Simulation summary

Task: estimate the DFT-HSE06 result for triclinic Sr2Sb2O2S3 (P-1, #2).
Answer: calculated energy gap 2.0 eV
Measurements on Sr2Sb2O2S3 (P21/c) find a band gap of 2.44 eV (powder, diffuse reflectance).

Task: estimate the DFT-HSE06 result for orthorhombic K2CuSb (Cmcm, #63).
Answer: calculated energy gap 1.8 eV

Q: What does HSEsol give for hexagonal KZnAs (P6_3/mmc, #194)?
A: The calculated energy gap is 1.1 eV.

Q: What does DFT-r2SCAN give for orthorhombic Gd2B4C (Immm, #71)?
A: The calculated energy gap is 0.0 eV.

Task: estimate the DFT-r2SCAN result for orthorhombic Hf2NiPt (Amm2, #38).
Answer: calculated energy gap 0.0 eV

Q: What does r2SCAN+D4 give for triclinic Hg7Al2Cl8 (P-1, #2)?
A: The calculated energy gap is 0.5 eV.

Task: estimate the DD-r2SCANH with spin-orbit coupling result for monoclinic palladium(III) chloride (C2/c, #15).
Answer: calculated energy gap 1.0 eV

Q: What does DFT-HSE06 give for wurtzite magnesium sulphide (P6_3mc, #186)?
A: The calculated energy gap is 4.5 eV.

Task: estimate the DFT-HSE06 result for monoclinic LaSn2IBr6 (P2_1, #4).
Answer: calculated energy gap 3.6 eV

Q: What does DFT-HSE06 give for Cs2O (Pbcn)?
A: The calculated energy gap is 2.6 eV.
Measurements on Cs2O (R-3m) find a band gap of 2.0 eV.

Q: What does DFT-HSE06 give for orthorhombic Ba2HfSe4 (Cmce, #64)?
A: The calculated energy gap is 1.4 eV.

Task: estimate the DFT-r2SCAN result for orthorhombic Ti3Pt4Sb4 (Amm2, #38).
Answer: calculated energy gap 0.6 eV

Task: estimate the DFT-PBE result for TaNbWOs (Pnma).
Answer: calculated energy gap 0.0 eV

Task: estimate the DFT-HSE06 result for ZnHfF6 (R-3).
Answer: calculated energy gap 8.7 eV

Q: What does DFT-r2SCAN give for hexagonal Ni2PdSe3 (P6_3/mcm, #193)?
A: The calculated energy gap is 0.0 eV.

Task: estimate the r2SCAN+rVV10 result for CuZnI3 (C2221).
Answer: calculated energy gap 2.2 eV

Q: What does TASK give for rhombohedral KVWBr6 (R3, #146)?
A: The calculated energy gap is 2.2 eV.

Q: What does DFT-HSE06 give for Cs2CuAlF6 (Fm-3m)?
A: The calculated energy gap is 4.2 eV.

Task: estimate the GW (G0W0 from HSE06) result for BiF5 (I4/m).
Answer: calculated energy gap 6.4 eV

Q: What does DFT-r2SCAN give for orthorhombic ThNiSn (Pnma, #62) (spin polarization neglected)?
A: The calculated energy gap is 0.0 eV.

Q: What does r2SCAN+U give for rhombohedral InGaF6 (R-3, #148)?
A: The calculated energy gap is 5.5 eV.

Q: What does DFT-r2SCAN give for cubic InNbO3 (Fd-3m, #227)?
A: The calculated energy gap is 0.0 eV.

Task: estimate the DFT-HSE06 result for RbPb2F5 (I4/mcm).
Answer: calculated energy gap 5.2 eV

Q: What does DFT-r2SCAN give for tetragonal CsNa2Pb2Cl7 (P4/mmm, #123)?
A: The calculated energy gap is 2.4 eV.